MgTi2B6 (space group P6/mmm) by DFT (r2SCAN) -> bulk modulus K 212 GPa
Mn4Al11 (space group P-1), no spin by DFT (r2SCAN) -> bulk modulus K 142 GPa
La2InO2 (space group I4/mmm) by DFT (r2SCAN) -> bulk modulus K 56 GPa
LTO La2NiO4 by r²SCAN+U -> bulk modulus K 141 GPa
Fe13Zn3 (space group Amm2) by DFT (r2SCAN) -> bulk modulus K 154 GPa
Lu2Mn2O7 (space group Fd-3m) by r²SCAN+U -> bulk modulus K 216 GPa
GaOF (space group Pnma) by DFT (r2SCAN) -> bulk modulus K 130 GPa
indium sulfide (In2S3) (space group R-3c) by DFT (r2SCAN) -> bulk modulus K 83 GPa; vs lab value: In2S3 (I41/amd): bulk modulus = 57 GPa (powder, 300 K, synchrotron X-ray diffraction in a diamond anvil cell)
AgAsO2 (space group P2_1) by DFT (r2SCAN) -> bulk modulus K 27 GPa
antiperovskite Fe3NiN by DFT (r2SCAN) -> bulk modulus K 205 GPa
2H-gallium arsenide by DFT (r2SCAN) -> bulk modulus K 72 GPa; vs lab value: GaAs (zincblende, F-43m): bulk modulus = 77 GPa
V3CSb (space group Cmcm) by DFT (r2SCAN) -> bulk modulus K 125 GPa